{"compound": "Sn3Ge5", "space_group": "P3m1, no. 156", "system": "uniaxially strained by +2.25% along [11-20]", "method": "PW91", "theoretical electronic band gap [eV]": 0.00}
{"compound": "NbMoO4", "space_group": "Cmmm, no. 65", "method": "PBEsol+U", "mean atomic volume [A^3/atom]": 11.3}
{"compound": "Mg2GeSiN4", "space_group": "Pc", "method": "HSE06@PBE", "theoretical smallest direct gap [eV]": 4.976}
{"compound": "Sn2PbBaO6", "space_group": "P4/mmm, no. 123", "method": "MACE-MPA-0 (machine-learned potential)", "C44 [GPa]": 77.47, "VRH Poisson's ratio": 0.258, "longitudinal sound speed in the polycrystalline material [km s⁻¹]": 5.555, "speed of sound (shear waves, polycrystal) [km s⁻¹]": 3.171, "Debye temperature from elastic constants [K]": 432.0}
{"compound": "AlGa3As4", "space_group": "Amm2, no. 38", "system": "shear strain of +6.75% between the [100] and [010] directions", "method": "GW (G0W0@PBE)", "theoretical smallest direct gap [eV]": 1.213, "experimental value": "Ga0.75Al0.25As (alloy, F-43m): band gap 1.81 eV (film, 300 K, direct, reflectivity)"}
{"compound": "Fe7Co4Ni3", "space_group": "P4/mmm", "method": "PBEsol", "mean atomic volume [A^3/atom]": 11.0}
{"compound": "cadmoselite (CdSe)", "system": "uniaxially strained by +0.5% along [0001]", "method": "PET-OMat-S+D3(BJ) (machine-learned potential)", "remark": "without LO-TO splitting", "highest phonon wavenumber at q = 0 (without LO–TO splitting) [1/cm]": 185}
{"compound": "Zn5Mg3S4Se4", "space_group": "Pm, no. 6", "system": "uniaxially strained by +1.5% along [010]", "method": "PBEsol", "lattice parameter a [angstrom]": 9.408, "unit-cell edge length b [angstrom]": 4.012, "c [angstrom]": 9.404, "calculated density [g/cc]": 3.952, "average distance from each atom to its closest neighbor [angstrom]": 2.388, "shortest center-to-vertex distance in the Se coordination polyhedron [angstrom]": 2.426}
{"compound": "PbAlRh4Zr2", "space_group": "R-3m, no. 166", "method": "PET-OMAD-S (machine-learned potential)", "formation enthalpy [eV/atom]": -0.75}
{"compound": "AlNb", "space_group": "R-3m, no. 166", "method": "r2SCAN", "DOS within ~0.2 eV of EF [states/eV per atom]": 0.668}
{"compound": "MoW2Si6", "space_group": "C222, no. 21", "system": "(001) biaxial strain, ε = -0.5%", "method": "PET-OMAD-S (machine-learned potential)", "mean atomic volume [A^3/atom]": 13.2}
{"compound": "BiSbSeTe2", "space_group": "Cm, no. 8", "method": "r²SCAN+D3(BJ)", "mean atomic volume [A^3/atom]": 31.9}
{"compound": "antiperovskite Mn3GaC", "space_group": "Pm-3m", "system": "spins ferromagnetic", "method": "PBEsol", "mean atomic volume [A^3/atom]": 10.6, "experimental value": "Mn3GaC (Pm-3m): volume 11.83 Å³/atom (diffraction)"}
{"compound": "RuCoSi4", "space_group": "P4/mmm", "system": "at 16 GPa", "method": "PBEsol", "DOS within ~0.2 eV of EF [states/eV per atom]": 0.366}
{"compound": "ZrHfSr2O6", "space_group": "P4/m, no. 83", "system": "cell parameters taken from Sr2HfTiO6", "method": "r2SCAN", "mh* (harmonic average over directions) [m_0]": 1.202}
{"compound": "Ga", "space_group": "Cmce, no. 64", "method": "PET-OMat-S (machine-learned potential)", "mean atomic volume [A^3/atom]": 20.3, "experimental value": "volume 19.47 Å³/atom (diffraction)"}
{"compound": "MgCdPb2O4", "space_group": "I4mm", "system": "+0.8% biaxial strain in the (001) plane", "method": "r²SCAN+rVV10", "mean atomic volume [A^3/atom]": 17.6}
{"compound": "PbHgMo4", "space_group": "C2/m, no. 12", "system": "under 12 GPa", "method": "vdW-DF-C09", "mean atomic volume [A^3/atom]": 16.4}
{"compound": "Ge2Si", "space_group": "I4/mmm, no. 139", "method": "GFN1-xTB (tight binding)", "DOS within ~0.2 eV of EF [states/eV per atom]": 0.442, "mean magnitude of the group velocity on the Fermi surface [10⁵ m/s]": 9.318, "energy difference ΔE with respect to the Cmcm phase [meV atom⁻¹]": 498.2}
{"compound": "CdBaF4", "space_group": "P4/mmm, no. 123", "method": "PET-MAD-S 1.6 (machine-learned potential)", "remark": "without LO-TO splitting", "highest phonon wavenumber at q = 0 (without LO–TO splitting) [1/cm]": 368}
{"compound": "BiLiO3", "space_group": "R-3c, no. 167", "method": "r2SCAN", "calculated density [g/cc]": 7.351, "average distance from each atom to its closest neighbor [angstrom]": 1.947, "lattice parameter a [angstrom]": 5.382, "c [angstrom]": 14.26, "avg. NN distance at the Bi site (6 neighbors) [angstrom]": 2.107}
{"compound": "TiWV2", "space_group": "Fm-3m, no. 225", "system": "cell parameters taken from V2WMo", "method": "PBEsol", "K0 [GPa]": 217}
{"compound": "β1-Ni3Si", "method": "PBEsol", "remark": "without LO-TO splitting", "highest phonon wavenumber at q = 0 (without LO–TO splitting) [1/cm]": 337}
{"compound": "Al3Ga2As5", "space_group": "I-4m2, no. 119", "system": "under 6 GPa", "method": "PBE", "mean atomic volume [A^3/atom]": 21.9}
{"compound": "MoSnTe4", "system": "two-dimensional structure", "method": "r2SCAN", "remark": "doubtful", "E_vac − EF [eV]": 4.55}
{"compound": "ZrHfSe3S3", "space_group": "Pm, no. 6", "method": "HSE06@PBE", "theoretical smallest direct gap [eV]": 1.060}
{"compound": "pyrite-type SnO2", "method": "PBE0@PBE", "theoretical electronic band gap [eV]": 3.11, "experimental value": "SnO2 (P42/mnm): band gap 3.5 eV (n-type electrode)"}
{"compound": "ZrHfSe3Te", "space_group": "P3m1, no. 156", "system": "(0001) biaxial strain, ε = +0.5%", "method": "r²SCAN+D3(BJ)", "strain component in the direction normal to (0001) [%]": -0.252}
{"compound": "LaScO3", "space_group": "P3m1", "method": "PBE", "mean atomic volume [A^3/atom]": 14.2, "experimental value": "LaScO3 (Pnma): volume 13.31 Å³/atom (diffraction)"}
{"compound": "Si5C3", "space_group": "Cm, no. 8", "system": "shear strain of +0.75% between the [001] and [010] directions", "method": "non-SCC DFTB (tight binding)", "strain energy [meV atom⁻¹]": 0.571, "σ_shear [GPa]": 0.617}
{"compound": "Fe3ZnN", "space_group": "Pm-3m", "method": "PBE", "remark": "doubtful", "mean atomic volume [A^3/atom]": 10.7}
{"compound": "TmTb2Co7B2", "space_group": "P63/mmc", "method": "PBE", "mean atomic volume [A^3/atom]": 13.0}